Computed values

Within PET-OMat-S (machine-learned potential), NbW3C2N2 in Pmm2 (-2% biaxial strain in the (001) plane) is found to have an elastic strain energy of 22.26 meV/atom and an average of the two in-plane principal stresses (tension taken as positive) of -17.17 GPa.
Mo₆Co₇ mu phase (+1.6% (0001) biaxial strain) was studied in SevenNet-l3i5 (machine-learned potential), where its volume per atom equals 13.0 Å^3/atom. In experiments on unstrained Mo6Co7 (R-3m), the volume is 12.90 Å³/atom (diffraction).
Bi₂SbGaTe₆ in No. 8 (-1.5% (100) biaxial strain) was studied in rev-vdW-DF2 (remark: doubtful), where its DOS within ~0.2 eV of E_F equals 0.186 states/eV per atom.
Within PBE, TiVAl₂ in No. 123 is found to have a volume per atom of 15.2 Å^3/atom.
Within EAM (force field), TaW2 in Fmmm (+1.5% biaxial strain in the (001) plane, other dimensions held) is found to have a minimum optical phonon frequency ω_min at the Γ point (imaginary modes negative) of 86.91 cm⁻¹.
CuPt-ordered InGaAs₂ in No. 160 was studied in PBE+D3(BJ) (remark: without LO-TO splitting), where its ω_max(Γ) equals 251 cm⁻¹.
half-Heusler NbFeBi was studied in BLYP, where its minimum optical phonon frequency ω_min at the Γ point (imaginary modes negative) equals 156.9 cm⁻¹.
Within PBE, Pb₆OSe₅ in No. 12 is found to have an average of the 6 shortest interatomic distances from the Se site of 3.113 Å.
HfTa₂O₆ in No. 164 was studied in MACE-MPA-0 (machine-learned potential) (remark: doubtful: it relaxed to a cell whose proportions differ from the given one's by over 8%), where its minimum optical phonon frequency ω_min at the Γ point (imaginary modes negative) equals 61.15 cm⁻¹.
Cd3Br4Cl2 in P-1 (-3.6% biaxial strain in the (100) plane, other dimensions held) was studied in LDA (remark: doubtful), where its m_h* (harmonic average over directions) equals 0.911 mₑ.
HgTe in No. 154 (+0.75% (0001) biaxial strain) was studied in PBEsol, where its cell parameter a equals 4.545 Å, its lattice parameter c equals 10.09 Å, its crystal density equals 9.059 g/cm3, its average distance from each atom to its closest neighbor equals 2.736 Å, its min. Te–1NN distance equals 2.736 Å and its longest Te–neighbour distance in the first coordination sphere equals 2.736 Å. In the lab, unstrained HgTe (F-43m) shows a density of 8.17 g/cm³.
Within rigid-ion Morse (force field), MgZnO₂ in No. 166 (-0.75% (0001) biaxial strain) is found to have a volume per atom of 9.2 Å^3/atom.
Within HSE06@PBE, ferroelectric LiNbO3 in R3c (-1.2% uniaxial strain along [0001]) is found to have a theoretical direct band gap of 5.508 eV. Measurements on unstrained LiNbO3 (R3c) find a smallest direct gap of 4.0 eV (single crystal, 298 K, direct transition).
CaZnAsF in P-6m2 (at 6 GPa) was studied in PBE0@PBE, where its theoretical band gap equals 2.30 eV.
GeSi2O6 in C222 was studied in revTPSS, where its theoretical band gap equals 4.91 eV.
Ga2AlP3 in P3m1 (-1% biaxial strain in the (0001) plane) was studied in CHGNet 0.3.0 (machine-learned potential), where its minimum optical phonon frequency ω_min at the Γ point (imaginary modes negative) equals 48.98 cm⁻¹.
Within PBE+D3, AgNaF2 in R-3m is found to have a C11 of 52.55 GPa, a C12 of 36.49 GPa, a C13 of 42.77 GPa, a C33 of 85.14 GPa and a C44 of -7.63 GPa.
Within PBEsol, ZrO2 in P42/nmc (+2% biaxial strain in the (110) plane, other dimensions held) is found to have an average distance from each atom to its closest neighbor of 2.078 Å, a min. Zr–1NN distance of 2.078 Å and a longest Zr–neighbour distance in the first coordination sphere of 2.078 Å.
AlScCl6 in R3 was studied in revPBE, where its electron band mass equals 2.23 mₑ.
Within LDA, ScAl₃N₄ in No. 221 is found to have a minimum optical phonon frequency ω_min at the Γ point (imaginary modes negative) of 259.8 cm⁻¹.
W₂Se₃Te in No. 187 (P3m1 configuration, 15% heteroatomic pairs) was studied in PET-OMat-S+D3(BJ) (machine-learned potential), where its volume per atom equals 21.0 Å^3/atom.
Within PBE, HfSe₂ in No. 137 (under 1 GPa pressure) is found to have a cell parameter a of 4.594 Å, a lattice parameter c of 6.718 Å, a crystal density of 7.882 g/cm3, an average distance from each atom to its closest neighbor of 2.667 Å, a min. Hf–1NN distance of 2.667 Å and a longest Hf–neighbour distance in the first coordination sphere of 2.667 Å. Experimentally, HfSe2 (P-3m1) at ambient pressure has a density of 7.46 g/cm³.
Ge₂SbGaTe₅ in No. 156 (+1% (0001) biaxial strain) was studied in rev-vdW-DF2, where its elastic strain energy equals 1.066 meV/atom and its average of the two in-plane principal stresses (tension taken as positive) equals 0.664 GPa.
Mg₂SnSiN₄ in No. 82 (-1.5% (100) biaxial strain) was studied in r2SCAN+rVV10, where its theoretical band gap equals 2.50 eV.